Calculated properties

HSE06+D3 gives HgCuSBr (space group #51) a volume of 23 Å^3/atom. In the lab, it shows a volume of 23.77 Å³/atom (diffraction).